DFT results

| Formula | Symmetry | experiment | Functional | Remark | Volume [Å³ per atom] |
|---|---|---|---|---|---|
| CuAu-ordered silver indium diselenide | - | AgInSe2 (I-42d): volume = 27.00 Å³/atom (diffraction) | AM05 | - | 27.6 |
| Cs6BiSb | P4/mmm | - | PET-OMAD-S+D3(BJ) (machine-learned potential) | - | 42.7 |
| selenium (Se) | C2 | Se (P21/c): volume = 30.28 Å³/atom (diffraction) | PBEsol+D3(BJ) | doubtful: it relaxed to a cell whose proportions differ from the given one's by over 8% | 22.3 |
| SrAl3Ga | I-4m2 | - | PBE | - | 22.5 |
| gray arsenic | - | volume = 21.30 Å³/atom (4 K, diffraction) | PBE | - | 22.6 |
| L10 CoPt | P4/mmm | volume = 13.34 Å³/atom (diffraction) | MACE-MPA-0 (machine-learned potential) | - | 13.5 |
| Ba2Mg3Zr2Co2 | P2/m | - | PBE | - | 25.5 |
| NbMoN2 | P-6m2 | - | PBE | - | 10.4 |
| Ca2ZnN2 | I4/mmm | volume = 16.26 Å³/atom (diffraction) | r²SCAN | - | 15.9 |
| Pb3Sn2S5 | C2/m | - | PBEsol | - | 24.9 |
| Sc | Fm-3m | volume = 23.41 Å³/atom (diffraction) | PBEsol | - | 23.5 |
| Si6CSn3Ge2 | Cm | - | PBE | - | 21.0 |